With r²SCAN with spin-orbit coupling, we obtain for yellow-phase CsSnI3 in Pnma (on the r2SCAN+rVV10 structure) a theoretical band gap of 2.18 eV.

With PBEsol with ACBN0's U's, we obtain for tetragonal Pb₃O₄ (structure from r2SCAN relaxation) a theoretical band gap of 1.65 eV. When Pb3O4 (P42/mbc) is measured, the band gap is 2.14 eV (red lead).

Calculations on Tl₄PbTe₃ in I4/mcm with r²SCANh yield a theoretical band gap of 0.75 eV. Experiment gives it a band gap of 0.19 eV (tetragonal, single crystal, ellipsometry / UV-vis diffuse reflectance).

Calculations on chalcopyrite CuGaTe2 in I-42d (on the r2SCAN+rVV10 structure) with r²SCANh yield a theoretical band gap of 1.36 eV. In experiments on CuGaTe2 (I-42d), the band gap is 1.24 eV (chalcopyrite, direct).

Calculations on BaMn₂P₂ in I4/mmm with SCAN yield a theoretical band gap of 0.42 eV.

Calculations on CrSb₂ in Pnnm (structure from r2SCAN relaxation) with HISS yield a theoretical band gap of 0.00 eV. In the lab, it shows a band gap of 0.14 eV (200 to 260 K, thermal gap, resistivity versus temperature).

Calculations on vacancy-ordered double perovskite Cs₂SnBr₆ (geometry optimized at the r²SCAN+rVV10 level) with QSGW with the vertex yield a theoretical band gap of 3.85 eV.

Calculations on chalcopyrite CuInTe₂ (geometry optimized at the r²SCAN+rVV10 level) with HSE06 yield a theoretical band gap of 0.98 eV. Experimentally, CuInTe2 (I-42d) has a band gap of 0.95 eV (chalcopyrite, 298 K).

With HSE06, we obtain for VOCl in Pmmn (on the r2SCAN+U+rVV10 structure) a theoretical band gap of 3.03 eV. Measurements on VOCl (Pmmn) find a band gap of 2.0 eV (bulk).

Calculations on beta-Ga2O3 in C2/m (on the r2SCAN structure) with PBE0 yield a theoretical band gap of 4.90 eV. In the lab, it shows a band gap of 4.7 eV (β, approximate).

Calculations on livingstonite HgSb₄S₈ (geometry optimized at the r²SCAN+rVV10 level) with B3LYP (remark: it relaxed far from the starting structure) yield a theoretical band gap of 2.18 eV. When HgSb4S8 (C2/c) is measured, the band gap is 1.68 eV (powder, diffuse reflectance absorption edge).

Calculations on zinc-blende BeSe with HSEsol yield a theoretical band gap of 3.33 eV. In the lab, it shows a band gap of 4.0 eV.